Computed values

With r2SCAN meta-GGA, we obtain for Th<sub>3</sub>N<sub>4</sub> in R-3m, No. 166 a total magnetic moment per atom of 0.00 Bohr magnetons per atom. With r2SCAN meta-GGA, we obtain for AlCo<sub>2</sub>Si in Fm-3m, No. 225 a G-modulus of 123 GPa and a Young's modulus E of 312 GPa. Calculations on Zn<sub>2</sub>Cu<sub>6</sub>Ge in Cmcm, No. 63 with r2SCAN meta-GGA yield a r2SCAN logarithmically averaged phonon energy ħω_log of 14.3 meV and an electron–phonon coupling constant times mean square phonon energy of 97.3 meV². With r2SCAN meta-GGA, we obtain for Pd<sub>12</sub>Th<sub>3</sub>Dy in P-3m1, No. 164 an average interband ε<sub>2</sub> from 800 to 2500 nm of 13.9, a ⟨σ<sub>abs</sub>⟩/V over the 700–1350 nm band for a small sphere in H₂O of 4.0 μm² per μm³ and a ⟨σ<sub>abs</sub>⟩/V over the 400–700 nm band for a small sphere in H₂O of 8.3 μm² per μm³. Calculations on AlZn<sub>2</sub>Sc<sub>3</sub> in Cmmm, No. 65 with r2SCAN meta-GGA yield a crystal density of 4.31 g/cm3, an energy above the lowest-energy combination of other phases of 0 meV atom⁻¹ and a total density of states (TDOS) at E<sub>F</sub> of 0.78 per eV per atom. Calculations on GaYBa<sub>2</sub>Te<sub>5</sub> in Cmc2<sub>1</sub>, No. 36 with r2SCAN meta-GGA yield a compression modulus of 30 GPa. With r²SCAN+U, with HSE06's ε∞, we obtain for CrPrCaO<sub>4</sub> in Cmc2<sub>1</sub>, No. 36 an ε<sub>s</sub> of 20.3. Calculations on Cs4MgF6 in R-3c with r²SCAN+rVV10 yield an atomic volume of 21.5 Å³ per atom. With r2SCAN meta-GGA, we obtain for NbHf<sub>2</sub>C<sub>3</sub> in P-3m1, No. 164 a crystal density of 11.17 g/cm3, an energy above the lowest-energy combination of other phases of 0 meV atom⁻¹, an atomisation energy per atom of 7.95 eV atom⁻¹ and a total density of states (TDOS) at E<sub>F</sub> of 0.25 per eV per atom. Calculations on GaY<sub>3</sub>O<sub>6</sub> in Cmc2<sub>1</sub>, No. 36 with r2SCAN meta-GGA yield a crystal density of 5.42 g/cm3, an energy above the lowest-energy combination of other phases of 1 meV atom⁻¹ and an atomisation energy per atom of 6.67 eV atom⁻¹. Calculations on Hf<sub>2</sub>GeN in P6<sub>3</sub>/mmc, No. 194 with Eliashberg theory (on r²SCAN's linear response, with PBEsol's spin-orbit correction) yield a Sommerfeld coefficient γ (r2SCAN, SOC-corrected where applicable) of 4.96 mJ/(mol K²), a T<sub>c</sub> (anisotropic Eliashberg, r2SCAN, any SOC correction included) of 2.5 K, an electron-phonon coupling parameter λ<sub>el</sub>-ph of 0.58, a superconducting transition temperature from isotropic Eliashberg theory of 2.2 K, a relative spread of the superconducting gap over the Fermi surface (r2SCAN, with any SOC correction) of 64 % and an intrinsic London penetration depth from r²SCAN, with any correction for spin-orbit coupling of 41 nm. Calculations on CaZn2Sb2 in P-3m1 with r2SCAN meta-GGA (remark: without spin-orbit coupling) yield a theoretical energy gap of 0.14 eV. Measurements on it find a band gap of 0.26 eV (polycrystal, thermal gap from the Seebeck maximum). With r²SCAN+DMFT at 600 K with no U on the anions, paramagnetic, from the conductivity under 0.5 eV, we obtain for ReVO<sub>4</sub> in Cmmm, No. 65 (double counting: following, bands: r2scan, kelvin: 600, wavelength: 633) a DMFT plasma frequency from the optical conductivity below 0.5 eV of 4.15 eV. Calculations on HgAg<sub>2</sub>GeTe<sub>4</sub> in I-4, No. 82 with HSE06 hybrid DFT yield a formation enthalpy of -0.20 eV atom⁻¹. Calculations on BaKBO<sub>3</sub>(001) in C2/m, No. 12 with r2SCAN meta-GGA yield a surface formation energy of 0.49 J/m2. Calculations on FeZr<sub>4</sub>N<sub>2</sub>(023) in Cmcm, No. 63 with r2SCAN meta-GGA yield a surface formation energy of 1.99 J/m2. With r2SCAN meta-GGA, we obtain for Ga<sub>6</sub>TiLi in P4/mmm, No. 123 a minimum over directions of the phonon-limited resistivity ρ at 300 K (r2SCAN, with SOC correction if any) of 15.85 μΩ-cm. With r2SCAN meta-GGA, we obtain for In<sub>3</sub>Co<sub>2</sub>Zr<sub>3</sub> in P-62m, No. 189 a G-modulus of 64 GPa and a Young's modulus E of 162 GPa. With TASK, we obtain for CdAg<sub>2</sub>GeTe<sub>2</sub>Se<sub>2</sub> in C2, No. 5 a theoretical energy difference ΔE<sub>g</sub> between the smallest direct and fundamental band gaps in TASK of 0.00 eV. Calculations on Co<sub>15</sub>Fe<sub>2</sub>Y<sub>2</sub> in R-3m, No. 166 with r²SCAN, with independent particles yield a film extinction coefficient at 248 nm of 2.25 and a thin-film refractive index (n) at λ = 248 nm of 1.22. With r2SCAN meta-GGA, we obtain for lacunar spinel Nb<sub>4</sub>GaSe<sub>8</sub> a width of the hyperbolic energy window of 0.00 eV, a C* (CIE L*C*h) of 7, a CIE 1976 lightness (L*) of 64, an a* (CIE 1976 L*a*b*) of 5, a CIELAB yellow-blue coordinate b* of -5 and a lowest of the three principal plasma energies of 0.95 eV. Calculations on KC<sub>2</sub>O<sub>2</sub>N<sub>5</sub> in P2<sub>1</sub>/c, No. 14 with r2SCAN meta-GGA yield a total magnetic moment per atom of 0.00 Bohr magnetons per atom. Calculations on Bi<sub>2</sub>Sr<sub>2</sub>Te<sub>5</sub> in P-3m1, No. 164 (temperature: 600, carriers: electrons, doping: 19) with r²SCAN's bands with HSE06's correction to the gap (without spin-orbit coupling) yield a theoretical bandgap used in the calculation of 1.08 eV. Calculations on Sc<sub>7</sub>NiBr<sub>12</sub> in R-3, No. 148 (temperature: 300) with HSE06 hybrid DFT yield a four-phonon scattering fraction for heat-carrying phonons at 300 K (BTE, HSE06) of 7.5 % and a HSE06 BTE mean free path Λ<sub>50</sub> at 50% thermal conductivity accumulation at 300 K of 18.1 nm.